Relaxed structures from a DFT study of W on Sr's site in SrBi2Ta2O9 (Cmc21)

They can include metastable forms and reference structures, such as a clean host or a free molecule. Learned potentials proposed many of the starting structures, and made any amorphous part.

A periodic cell (Bi16O72Sr7Ta16W), relaxed in HSE06 with forces of up to 0.13 eV/Å left:
112
Lattice="0 0 -11.1166 0 11.1055 -5.5583 12.5713 -2.7764 0" pbc="T T T"
O 10.244 8.357 -15.469
O 6.247 8.46 -15.139
O 8.663 4.601 -14.189
O 3.883 7.325 -14.164
O 12.556 3.895 -14.055
Ta 2.064 6.911 -14.051
Ta 10.502 4.199 -14.033
Sr 0.013 9.735 -14.015
Bi 4.998 3.936 -13.512
Bi 7.543 6.756 -13.481
Bi 5.029 9.527 -13.495
O 2.091 5.409 -12.784
O 10.42 2.776 -12.74
O 10.877 5.555 -12.678
O 1.703 8.284 -12.659
O 10.676 8.337 -12.749
O 1.446 2.524 -12.37
O 6.238 8.181 -12.362
O 6.258 2.671 -12.343
O 6.306 5.415 -12.339
O 8.628 1.06 -11.369
O 3.826 3.711 -11.392
O 8.653 6.659 -11.432
O 3.916 9.358 -11.359
O 12.539 1.753 -11.322
Ta 10.484 6.996 -11.254
Ta 2.08 9.702 -11.259
Ta 10.485 1.398 -11.236
Ta 2.012 4.21 -11.246
Sr 12.509 4.23 -11.228
O 0.01 9.928 -11.224
W 1.126 1.162 -10.848
Bi 7.489 -1.204 -10.723
Bi 4.931 1.607 -10.706
Bi 7.488 4.326 -10.746
Bi 5.061 7.146 -10.717
O 10.437 2.895 -9.954
O 2.146 5.623 -9.954
O 10.436 8.425 -9.977
O 10.826 5.636 -9.871
O 1.701 8.35 -9.869
O 10.783 0.136 -9.822
O 1.564 2.924 -9.815
O 2.171 -0.267 -9.706
O 6.268 0.108 -9.553
O 6.218 2.956 -9.603
O 6.331 5.711 -9.588
O 6.272 8.479 -9.573
O 0.037 1.112 -8.932
O 3.938 1.819 -8.589
O 0.002 6.713 -8.581
Ta 10.472 -1.351 -8.547
O 8.642 -0.993 -8.485
Ta 2.101 1.396 -8.501
Ta 10.486 4.216 -8.459
O 8.653 4.591 -8.467
Ta 2.069 6.959 -8.481
Sr 12.543 6.989 -8.488
O 3.901 7.347 -8.509
Sr 12.513 1.438 -8.441
Bi 7.536 1.155 -7.952
Bi 5.068 9.509 -7.954
Bi 5.024 3.981 -7.919
Bi 7.593 6.706 -7.923
O 10.522 2.747 -7.17
O 10.427 8.232 -7.224
O 10.947 -0.05 -7.113
O 1.601 2.742 -7.081
O 2.047 5.525 -7.145
O 10.996 5.561 -7.084
O 1.591 8.33 -7.102
O 2.002 0.019 -7.037
O 6.28 -0.115 -6.775
O 6.242 2.615 -6.801
O 6.317 5.421 -6.788
O 6.292 8.204 -6.774
O 8.651 0.99 -5.849
O 3.891 3.76 -5.839
O 8.697 6.512 -5.82
O 3.921 9.301 -5.801
Sr 12.534 -1.407 -5.651
Ta 10.489 1.356 -5.697
O 12.559 1.596 -5.708
Ta 2.056 4.118 -5.712
Sr 12.515 4.064 -5.701
Ta 10.501 6.994 -5.675
Ta 2.099 9.564 -5.668
O 0.075 10.332 -5.591
Bi 5.084 1.549 -5.215
Bi 5.06 7.092 -5.171
Bi 7.591 -1.178 -5.1
Bi 7.561 4.353 -5.127
O 10.467 2.839 -4.411
O 2.085 5.552 -4.379
O 10.975 5.621 -4.353
O 1.593 8.222 -4.376
O 10.843 0.051 -4.318
O 2.139 -0.028 -4.214
O 1.703 2.816 -4.227
O 6.323 0.147 -4.017
O 6.235 2.91 -4.026
O 6.311 5.684 -4.029
O 12.534 -1.618 -3.069
O 8.651 -0.99 -3.027
Ta 2.039 1.377 -2.903
Sr 12.51 1.394 -2.888
Ta 10.512 -1.355 -2.84
O 3.838 1.848 -2.835
Bi 7.571 1.202 -2.317
O 10.825 0.032 -1.557
O 2.041 0.046 -1.392
O 6.32 -0.147 -1.239

A periodic cell (Bi16O72Sr7Ta16W, charge +4), relaxed in DD-RSH-CAM with forces of up to 0.23 eV/Å left:
112
Lattice="0 0 -11.1166 0 11.1055 -5.5583 12.5713 -2.7764 0" pbc="T T T"
O 1.606 8.41 -15.497
O 10.297 8.279 -15.429
O 6.276 8.43 -15.142
O 8.715 4.554 -14.199
O 3.865 7.357 -14.184
Ta 10.54 4.237 -14.103
O 0.005 6.735 -14.139
Ta 2.045 7.016 -14.102
Sr 0.004 9.746 -13.978
Bi 5.02 3.895 -13.479
Bi 5.038 9.47 -13.492
Bi 7.543 6.69 -13.449
O 10.576 2.704 -12.751
O 2.01 5.476 -12.752
O 10.895 5.52 -12.672
O 1.676 8.294 -12.669
O 10.692 8.326 -12.711
O 1.357 2.54 -12.416
O 6.248 2.602 -12.325
O 6.333 5.366 -12.32
O 6.234 8.14 -12.347
O 8.726 0.975 -11.412
O 3.845 3.732 -11.391
O 8.686 6.624 -11.439
O 3.892 9.385 -11.444
Ta 10.462 1.515 -11.274
Ta 2.113 4.288 -11.272
O 0.003 4.29 -11.197
Ta 10.497 6.907 -11.221
Sr 0.002 6.994 -11.204
Ta 2.078 9.681 -11.225
O 0.001 9.882 -11.215
W 12.569 -0.752 -10.969
Bi 7.505 -1.247 -10.714
Bi 5.087 1.542 -10.722
Bi 7.477 4.296 -10.704
Bi 5.053 7.109 -10.716
O 11.011 -0.058 -9.998
O 1.556 2.715 -9.995
O 2.25 -0.055 -9.872
O 10.49 2.782 -9.894
O 2.089 5.559 -9.896
O 10.825 5.569 -9.872
O 1.749 8.347 -9.875
O 10.445 8.371 -9.917
O 6.368 0.149 -9.595
O 6.21 2.934 -9.58
O 6.324 5.71 -9.604
O 6.253 8.467 -9.608
O 12.566 -1.539 -9.018
O 8.707 -0.955 -8.56
O 3.864 1.792 -8.565
Ta 2.095 1.365 -8.45
O 8.678 4.515 -8.5
O 0.008 6.787 -8.548
O 3.897 7.316 -8.524
Sr 0.004 9.691 -8.503
Ta 10.473 -1.406 -8.448
Ta 10.491 4.216 -8.378
Sr 0.004 4.281 -8.368
Ta 2.087 6.992 -8.379
Bi 7.476 6.673 -7.973
Bi 5.116 9.479 -7.984
Bi 7.537 1.181 -7.902
Bi 4.978 3.927 -7.868
O 1.877 -0.008 -7.153
O 10.354 8.16 -7.192
O 10.954 -0.043 -7.144
O 1.621 2.728 -7.146
O 10.577 2.745 -7.129
O 2.023 5.518 -7.131
O 10.931 5.576 -7.031
O 1.649 8.345 -7.03
O 6.369 -0.216 -6.794
O 6.165 2.529 -6.776
O 6.308 5.332 -6.798
O 6.262 8.128 -6.829
O 8.699 0.966 -5.843
O 3.867 3.709 -5.835
Ta 10.514 1.339 -5.658
Ta 2.051 4.116 -5.651
O 0.009 4.339 -5.719
O 8.503 6.515 -5.707
Sr 0.003 6.868 -5.691
Ta 10.227 6.953 -5.672
O 4.076 9.336 -5.721
Ta 2.345 9.731 -5.675
Sr 0 1.355 -5.618
Bi 7.546 -1.201 -5.197
Bi 5.01 1.537 -5.136
Bi 7.483 4.264 -5.111
Bi 5.109 7.048 -5.135
O 2.125 0.042 -4.363
O 10.523 2.81 -4.387
O 2.068 5.587 -4.384
O 10.98 5.642 -4.38
O 10.884 0.038 -4.258
O 1.689 2.814 -4.249
O 6.36 0.112 -4.03
O 6.188 2.874 -4.011
O 6.304 5.622 -4.004
O 12.568 -1.707 -3.105
Ta 10.545 -1.46 -2.877
O 8.787 -0.883 -2.868
Ta 2.022 1.314 -2.875
O 3.794 1.857 -2.878
Sr -0.001 4.195 -2.939
Bi 7.577 1.117 -2.39
O 2.193 -0.175 -1.638
O 6.368 -0.194 -1.256
O 11.216 -0.23 -1.299
O 12.56 -2.398 -0.305

A periodic cell (Bi16O72Sr7Ta16W, charge +3, net moment 1 μB), relaxed in DD-RSH-CAM with forces of up to 0.19 eV/Å left:
112
Lattice="0 0 -11.1166 0 11.1055 -5.5583 12.5713 -2.7764 0" pbc="T T T"
O 10.324 8.261 -15.386
O 6.289 8.449 -15.115
O 8.715 4.551 -14.217
O 3.874 7.35 -14.187
Ta 10.535 4.223 -14.105
O 0.008 6.733 -14.084
Ta 2.059 6.999 -14.101
Sr 0.009 9.729 -13.976
Bi 5.035 3.917 -13.466
Bi 5.062 9.473 -13.473
Bi 7.548 6.697 -13.436
O 10.517 2.733 -12.711
O 2.067 5.502 -12.71
O 10.882 5.53 -12.683
O 1.694 8.305 -12.679
O 10.461 8.324 -12.661
O 1.449 2.616 -12.546
O 6.228 2.585 -12.343
O 6.352 5.335 -12.34
O 6.237 8.121 -12.345
O 8.722 0.962 -11.362
O 3.844 3.71 -11.356
O 8.667 6.525 -11.369
O 3.915 9.304 -11.364
W 12.564 -0.753 -11.276
Ta 10.468 1.498 -11.259
O 0.001 4.329 -11.328
Ta 2.103 4.265 -11.26
O -0.001 9.921 -11.302
Ta 10.48 6.891 -11.246
Sr 0.004 6.972 -11.247
Ta 2.097 9.667 -11.25
Bi 5.027 1.574 -10.661
Bi 7.5 4.331 -10.681
Bi 5.019 7.154 -10.683
Bi 7.561 -1.198 -10.647
O 11.129 -0.11 -10.027
O 1.434 2.659 -10.027
O 10.524 2.749 -9.86
O 2.055 5.516 -9.861
O 10.88 5.548 -9.888
O 1.696 8.325 -9.893
O 10.467 8.327 -9.907
O 2.204 -0.079 -9.83
O 6.351 0.161 -9.564
O 6.198 2.949 -9.57
O 6.327 5.722 -9.587
O 6.258 8.487 -9.584
O 8.756 -0.867 -8.653
O 3.811 1.874 -8.66
O 3.876 7.324 -8.577
O 8.701 4.537 -8.531
O 0.011 6.759 -8.517
Sr 0.008 9.714 -8.544
O 12.563 -1.683 -8.418
Ta 10.537 -1.423 -8.447
Ta 2.027 1.352 -8.45
Sr 0.001 4.229 -8.414
Ta 10.514 4.228 -8.385
Ta 2.065 6.998 -8.389
Bi 7.474 6.7 -7.968
Bi 5.129 9.524 -7.958
Bi 7.548 1.182 -7.899
Bi 4.975 3.931 -7.881
O 10.335 8.212 -7.171
O 2.099 -0.009 -7.104
O 10.887 0.007 -7.139
O 1.685 2.779 -7.145
O 10.553 2.786 -7.1
O 2.051 5.557 -7.1
O 10.953 5.61 -7.05
O 1.643 8.376 -7.048
O 6.387 -0.218 -6.8
O 6.158 2.547 -6.784
O 6.321 5.348 -6.792
O 6.235 8.118 -6.833
O 8.675 1.003 -5.795
O 3.889 3.739 -5.792
Ta 10.505 1.342 -5.68
Sr -0.001 1.362 -5.693
Ta 2.063 4.117 -5.675
O 0.01 4.348 -5.739
O 8.538 6.529 -5.703
Sr 0.005 6.865 -5.7
Ta 10.26 6.972 -5.673
O 4.053 9.358 -5.706
Ta 2.32 9.745 -5.674
Bi 7.569 -1.167 -5.144
Bi 4.994 1.568 -5.124
Bi 7.492 4.282 -5.126
Bi 5.124 7.071 -5.128
O 10.556 2.795 -4.356
O 2.043 5.569 -4.352
O 10.99 5.626 -4.389
O 1.608 8.387 -4.391
O 2.097 -0.004 -4.347
O 10.89 0.012 -4.308
O 1.683 2.785 -4.299
O 6.345 0.142 -4.015
O 6.2 2.899 -4.01
O 6.325 5.646 -4
O 12.565 -1.699 -3.065
O 8.747 -0.918 -2.983
Sr 12.57 1.429 -2.984
O 3.827 1.825 -2.972
Ta 10.52 -1.456 -2.927
Ta 2.043 1.319 -2.924
Bi 7.543 1.157 -2.363
O 2.2 -0.122 -1.609
O 11.114 -0.154 -1.43
O 6.39 -0.203 -1.261
O 12.543 -2.472 -0.161

A periodic cell (Bi16O72Sr7Ta16W, charge +2, net moment 2 μB), relaxed in DD-RSH-CAM with forces of up to 0.13 eV/Å left:
112
Lattice="0 0 -11.1166 0 11.1055 -5.5583 12.5713 -2.7764 0" pbc="T T T"
O 10.35 8.307 -15.455
O 1.673 8.333 -15.44
O 6.221 8.482 -15.146
Ta 10.535 4.219 -14.063
O 8.701 4.536 -14.129
O 0.01 6.691 -14.117
Ta 2.058 6.995 -14.064
O 3.895 7.301 -14.131
Sr 0.014 9.754 -14.062
Bi 5.089 3.961 -13.509
Bi 7.564 6.745 -13.424
Bi 5.021 9.502 -13.431
O 10.588 2.653 -12.76
O 1.996 5.433 -12.756
O 10.749 8.315 -12.751
O 10.917 5.501 -12.652
O 1.678 8.279 -12.656
O 1.444 2.604 -12.445
O 6.248 2.598 -12.363
O 6.377 5.384 -12.337
O 6.242 8.16 -12.333
O 3.879 9.427 -11.453
O 8.622 1.038 -11.397
O 3.97 3.83 -11.39
O 8.714 6.658 -11.444
Ta 10.371 1.48 -11.267
Ta 2.217 4.256 -11.267
Ta 10.538 6.936 -11.225
Sr 0.013 6.969 -11.209
Ta 2.057 9.715 -11.224
O 0.013 9.897 -11.216
O 0.006 4.243 -11.113
W 0.006 2.264 -10.925
Bi 7.472 -1.256 -10.722
Bi 5.131 1.55 -10.725
Bi 7.529 4.354 -10.654
Bi 5.074 7.114 -10.639
O 10.443 2.829 -9.968
O 2.139 5.601 -9.963
O 2.23 -0.028 -9.889
O 10.85 0.023 -9.931
O 1.737 2.796 -9.935
O 10.846 5.59 -9.881
O 1.752 8.363 -9.88
O 10.479 8.401 -9.942
O 6.365 0.155 -9.593
O 6.253 2.948 -9.587
O 6.365 5.736 -9.579
O 6.212 8.517 -9.579
O 0.006 1.288 -9.146
O 0.01 6.714 -8.63
Ta 10.463 -1.383 -8.473
O 8.678 -1.029 -8.5
Ta 2.13 1.394 -8.474
O 3.909 1.751 -8.506
O 8.682 4.554 -8.529
O 3.915 7.309 -8.519
Sr 0.008 4.248 -8.37
Ta 10.508 4.201 -8.417
Ta 2.08 6.974 -8.417
Sr 0.011 9.714 -8.433
Bi 7.555 1.166 -7.868
Bi 5.052 3.959 -7.861
Bi 7.608 6.702 -7.828
Bi 4.979 9.451 -7.848
O 1.847 -0.011 -7.187
O 10.562 2.706 -7.186
O 2.028 5.482 -7.181
O 10.471 8.191 -7.219
O 10.976 -0.068 -7.129
O 1.612 2.71 -7.131
O 10.946 5.487 -7.09
O 1.645 8.265 -7.092
O 6.353 -0.201 -6.773
O 6.212 2.547 -6.783
O 6.366 5.349 -6.787
O 6.26 8.161 -6.753
O 8.708 0.975 -5.861
O 3.884 3.744 -5.853
O 8.718 6.472 -5.836
O 3.866 9.255 -5.837
Ta 10.522 1.356 -5.669
Ta 2.062 4.131 -5.668
O 0.01 4.372 -5.734
Sr 0.008 6.912 -5.667
Ta 10.549 6.985 -5.677
Ta 2.056 9.757 -5.677
O 0.002 9.951 -5.703
Sr 0.009 1.359 -5.621
Bi 7.517 -1.224 -5.122
Bi 5.036 1.588 -5.128
Bi 7.596 4.386 -5.094
Bi 5.021 7.114 -5.088
O 2.116 0.068 -4.378
O 10.503 2.808 -4.401
O 2.087 5.579 -4.397
O 10.892 0.052 -4.27
O 1.691 2.824 -4.275
O 10.913 5.562 -4.321
O 6.355 0.173 -4.038
O 6.235 2.924 -4.018
O 6.355 5.696 -4.013
O 0.006 1.123 -3.075
Ta 10.554 -1.416 -2.872
O 8.764 -0.922 -2.895
Ta 2.033 1.362 -2.867
O 3.814 1.87 -2.898
Sr 0.008 4.191 -2.933
Bi 7.518 1.15 -2.406
O 2.108 -0.134 -1.654
O 11.141 -0.177 -1.329
O 6.315 -0.173 -1.225

A periodic cell (Bi16O72Sr7Ta16W, charge +1, net moment 1 μB), relaxed in DD-RSH-CAM with forces of up to 0.13 eV/Å left:
112
Lattice="0 0 -11.1166 0 11.1055 -5.5583 12.5713 -2.7764 0" pbc="T T T"
O 10.352 8.166 -15.365
O 6.218 8.497 -15.159
O 8.697 4.55 -14.151
O 3.877 7.372 -14.196
O 12.566 3.92 -14.094
Ta 10.514 4.141 -14.044
Sr 12.567 6.946 -14.029
Ta 2.05 6.974 -14.039
Bi 5.008 9.503 -13.463
Bi 4.988 3.94 -13.394
Bi 7.53 6.71 -13.448
O 10.518 2.638 -12.791
O 1.727 2.81 -12.691
O 10.879 5.506 -12.666
O 2.083 5.566 -12.726
O 1.672 8.336 -12.7
O 10.642 8.342 -12.632
O 6.199 8.133 -12.359
O 6.237 2.601 -12.318
O 6.336 5.369 -12.339
O 8.765 0.95 -11.448
O 3.904 3.832 -11.378
O 8.683 6.607 -11.41
O 3.884 9.41 -11.449
O 0.013 4.493 -11.323
Ta 10.511 6.91 -11.258
Ta 2.06 9.762 -11.259
Ta 10.566 1.428 -11.247
Ta 2.066 4.165 -11.238
Sr 0.066 6.989 -11.24
O 12.559 7.134 -11.227
W 11.559 -1.669 -10.871
Bi 7.51 -1.215 -10.698
Bi 5.069 1.57 -10.682
Bi 7.509 4.352 -10.662
Bi 5.012 7.137 -10.674
O 10.451 2.826 -9.951
O 2.29 0.002 -9.898
O 1.762 2.878 -9.85
O 2.077 5.638 -9.936
O 10.861 5.57 -9.885
O 1.726 8.391 -9.896
O 10.958 0.107 -9.844
O 10.467 8.313 -9.806
O 6.369 0.187 -9.602
O 6.235 2.949 -9.576
O 6.329 5.747 -9.598
O 6.189 8.515 -9.603
O 12.52 -1.68 -9.032
O 8.684 -1.007 -8.617
Ta 2.1 1.421 -8.55
O 12.555 3.952 -8.586
Ta 10.476 -1.372 -8.456
O 3.907 1.756 -8.516
Sr 0.05 4.213 -8.469
Ta 10.509 4.17 -8.486
O 8.688 4.561 -8.545
Ta 2.059 6.989 -8.461
O 3.884 7.364 -8.526
Sr 0.034 9.757 -8.508
Bi 7.534 1.2 -7.865
Bi 4.995 3.92 -7.858
Bi 7.485 6.714 -7.902
Bi 4.993 9.493 -7.891
O 1.848 0.02 -7.186
O 10.538 2.744 -7.155
O 2.015 5.539 -7.159
O 10.979 -0.053 -7.092
O 1.603 2.731 -7.141
O 10.97 5.557 -7.111
O 1.572 8.345 -7.098
O 10.577 8.372 -6.977
O 6.383 -0.233 -6.81
O 6.221 2.577 -6.783
O 6.317 5.353 -6.798
O 6.212 8.156 -6.809
O 8.711 0.962 -5.858
O 3.88 3.759 -5.854
O 8.648 6.532 -5.83
O 3.87 9.315 -5.835
Ta 10.531 1.361 -5.698
O 12.567 1.592 -5.731
Ta 2.053 4.128 -5.698
Ta 10.452 6.786 -5.698
Sr 0.05 6.854 -5.699
Ta 2.083 9.761 -5.678
Sr 0.048 1.363 -5.643
O 12.497 7.564 -5.566
Bi 7.496 -1.189 -5.152
Bi 7.476 4.309 -5.096
Bi 5.015 7.122 -5.101
Bi 4.973 1.566 -5.026
O 2.102 0.068 -4.409
O 10.493 2.792 -4.396
O 10.942 5.496 -4.371
O 2.054 5.588 -4.397
O 1.596 8.383 -4.374
O 1.712 2.812 -4.337
O 10.885 0.051 -4.231
O 6.353 0.163 -4.023
O 6.19 2.945 -4.011
O 6.321 5.715 -4.019
O 0.035 1.162 -3.078
O 3.895 1.766 -3.022
Ta 10.547 -1.396 -2.92
O 8.758 -0.93 -2.874
Sr 0.072 4.184 -2.893
Ta 2.036 1.415 -2.842
Bi 7.586 1.144 -2.31
O 2.096 -0.08 -1.647
O 11.112 -0.297 -1.238
O 6.332 -0.168 -1.223

A periodic cell (Bi16O72Sr7Ta16W), relaxed in DD-RSH-CAM with forces of up to 0.14 eV/Å left:
112
Lattice="0 0 -11.1166 0 11.1055 -5.5583 12.5713 -2.7764 0" pbc="T T T"
O 10.282 8.337 -15.457
O 6.21 8.501 -15.139
O 8.687 4.598 -14.201
O 3.859 7.316 -14.18
O 12.556 3.911 -14.068
Ta 2.047 6.914 -14.059
Ta 10.518 4.2 -14.037
Sr 0.008 9.738 -14.034
Bi 4.996 3.914 -13.455
Bi 7.545 6.746 -13.424
Bi 5.027 9.516 -13.433
O 2.061 5.436 -12.77
O 10.455 2.797 -12.73
O 10.886 5.566 -12.697
O 1.691 8.293 -12.676
O 10.693 8.352 -12.741
O 1.452 2.534 -12.391
O 6.192 8.127 -12.358
O 6.226 2.616 -12.346
O 6.352 5.361 -12.341
O 8.656 1.067 -11.38
O 3.802 3.715 -11.409
O 8.678 6.658 -11.44
O 3.889 9.367 -11.379
O 12.54 1.742 -11.339
Ta 2 4.21 -11.255
Ta 10.503 6.996 -11.258
Ta 2.057 9.702 -11.268
Ta 10.507 1.396 -11.24
Sr 12.507 4.225 -11.242
O 0.008 9.919 -11.238
W 1.103 1.169 -10.869
Bi 7.495 -1.198 -10.657
Bi 4.939 1.61 -10.654
Bi 7.491 4.343 -10.68
Bi 5.053 7.156 -10.649
O 10.475 8.404 -9.967
O 10.475 2.877 -9.945
O 2.108 5.605 -9.944
O 10.84 5.623 -9.893
O 1.692 8.344 -9.888
O 10.801 0.126 -9.845
O 1.551 2.913 -9.84
O 2.145 -0.253 -9.731
O 6.306 0.158 -9.562
O 6.177 2.994 -9.608
O 6.364 5.756 -9.59
O 6.235 8.525 -9.57
O 0.035 1.117 -8.932
Ta 10.496 -1.35 -8.555
O 3.903 1.818 -8.611
O 0.002 6.724 -8.589
O 8.673 -0.988 -8.519
Ta 2.073 1.396 -8.506
Sr 12.515 1.44 -8.455
Ta 10.502 4.218 -8.465
O 8.677 4.593 -8.497
Ta 2.048 6.959 -8.488
Sr 12.537 6.987 -8.506
O 3.873 7.349 -8.532
Bi 7.545 1.134 -7.9
Bi 5.021 3.97 -7.858
Bi 7.6 6.692 -7.869
Bi 5.07 9.49 -7.887
O 10.549 2.764 -7.164
O 10.454 8.253 -7.213
O 10.957 -0.04 -7.134
O 1.595 2.751 -7.095
O 2.017 5.539 -7.141
O 10.999 5.569 -7.103
O 1.584 8.337 -7.118
O 1.97 0.016 -7.049
O 6.316 -0.165 -6.784
O 6.197 2.561 -6.8
O 6.355 5.372 -6.792
O 6.257 8.155 -6.771
O 8.678 0.987 -5.867
O 3.863 3.766 -5.852
O 8.722 6.517 -5.834
O 3.892 9.303 -5.819
Sr 12.532 -1.405 -5.663
Ta 10.505 1.355 -5.702
O 12.556 1.593 -5.725
Ta 2.034 4.121 -5.717
Sr 12.512 4.069 -5.71
Ta 10.521 6.996 -5.679
Ta 2.074 9.567 -5.678
O 0.067 10.301 -5.608
Bi 5.09 1.565 -5.144
Bi 7.569 4.363 -5.077
Bi 5.054 7.107 -5.112
Bi 7.603 -1.173 -5.047
O 10.499 2.82 -4.403
O 2.046 5.54 -4.372
O 10.977 5.611 -4.37
O 1.595 8.225 -4.389
O 10.855 0.041 -4.342
O 2.099 -0.026 -4.227
O 1.682 2.811 -4.248
O 6.369 0.19 -4.027
O 6.203 2.961 -4.025
O 6.349 5.726 -4.032
O 12.533 -1.607 -3.076
O 8.676 -0.999 -3.048
Ta 2.023 1.382 -2.913
Sr 12.508 1.403 -2.905
O 3.813 1.848 -2.876
Ta 10.53 -1.354 -2.845
Bi 7.581 1.197 -2.265
O 10.825 0.05 -1.586
O 2.012 0.054 -1.403
O 6.372 -0.196 -1.242

A periodic cell (Bi16O72Sr7Ta16W, charge +1, atomic moments summing to 0.9 μB), relaxed in r2SCAN with forces of up to 0.13 eV/Å left:
112
Lattice="0 0 -11.1166 0 11.1055 -5.5583 12.5713 -2.7764 0" pbc="T T T"
O 10.202 8.365 -15.469
O 6.304 8.415 -15.143
O 8.637 4.575 -14.169
O 0.006 6.681 -14.063
O 3.928 7.333 -14.115
Ta 10.488 4.195 -14.029
Ta 2.095 6.915 -14.033
Sr 0.014 9.719 -13.996
Bi 7.552 6.765 -13.555
Bi 5.038 9.532 -13.556
Bi 4.993 3.948 -13.547
O 2.106 5.361 -12.82
O 10.685 8.32 -12.751
O 10.439 2.75 -12.736
O 10.87 5.543 -12.659
O 1.719 8.264 -12.622
O 6.294 8.23 -12.359
O 1.444 2.471 -12.32
O 6.326 2.712 -12.34
O 6.268 5.468 -12.326
O 8.607 1.051 -11.36
O 3.861 3.706 -11.418
O 8.627 6.638 -11.417
O 3.951 9.373 -11.367
O 12.564 1.728 -11.287
Ta 10.461 1.387 -11.23
Ta 2.038 4.202 -11.237
Sr 12.509 4.221 -11.207
Ta 10.472 6.984 -11.243
Ta 2.102 9.686 -11.238
O 0.013 9.917 -11.2
Bi 7.519 -1.226 -10.798
W 1.017 1.105 -10.839
Bi 5.071 1.557 -10.817
Bi 7.533 4.322 -10.789
Bi 5.073 7.107 -10.798
O 2.188 5.647 -9.977
O 10.415 8.433 -9.975
O 10.44 2.891 -9.946
O 2.257 -0.167 -9.766
O 10.768 0.119 -9.803
O 1.649 2.9 -9.797
O 10.812 5.634 -9.849
O 1.734 8.367 -9.836
O 6.278 0.084 -9.57
O 6.297 2.889 -9.593
O 6.289 5.648 -9.577
O 6.325 8.412 -9.582
O 0.045 1.105 -9.01
O 3.963 1.784 -8.568
O 0.02 6.714 -8.563
Ta 10.42 -1.353 -8.529
O 8.593 -1.016 -8.45
O 8.625 4.561 -8.461
Ta 2.102 6.947 -8.472
Sr 12.544 6.975 -8.468
O 3.943 7.347 -8.478
Ta 2.149 1.41 -8.433
Sr 12.519 1.424 -8.444
Ta 10.471 4.21 -8.446
Bi 7.554 1.196 -8
Bi 5.043 4.008 -7.993
Bi 7.589 6.735 -7.999
Bi 5.086 9.521 -8.044
O 10.518 2.727 -7.165
O 2.083 5.485 -7.171
O 10.411 8.208 -7.219
O 10.944 -0.066 -7.096
O 1.979 0.005 -7.052
O 1.605 2.709 -7.054
O 10.981 5.552 -7.055
O 1.622 8.318 -7.069
O 6.259 -0.067 -6.773
O 6.287 2.664 -6.804
O 6.277 5.467 -6.787
O 6.342 8.246 -6.786
O 8.631 0.997 -5.824
O 3.919 3.73 -5.844
O 8.636 6.512 -5.801
O 3.983 9.316 -5.796
Ta 10.48 1.349 -5.689
Ta 2.082 4.132 -5.69
Sr 12.531 4.077 -5.675
O 0.01 4.371 -5.696
Ta 10.441 6.977 -5.667
Ta 2.162 9.565 -5.673
Sr 12.531 -1.414 -5.622
O 0.059 10.367 -5.543
Bi 5.081 1.527 -5.278
Bi 7.594 -1.208 -5.192
Bi 7.554 4.307 -5.185
Bi 5.079 7.064 -5.228
O 10.469 2.841 -4.405
O 2.142 5.605 -4.417
O 10.839 0.051 -4.292
O 10.954 5.623 -4.332
O 1.636 8.284 -4.331
O 2.168 -0.002 -4.234
O 1.73 2.848 -4.184
O 6.289 0.079 -4.011
O 6.281 2.838 -4.016
O 6.278 5.628 -4.022
O 12.54 -1.626 -3.057
O 8.623 -0.986 -3.004
Ta 2.059 1.383 -2.898
Sr 12.504 1.391 -2.861
Ta 10.492 -1.362 -2.836
O 3.871 1.832 -2.782
Bi 7.586 1.199 -2.429
O 10.839 -0.003 -1.516
O 2.024 0.027 -1.402
O 6.286 -0.086 -1.237
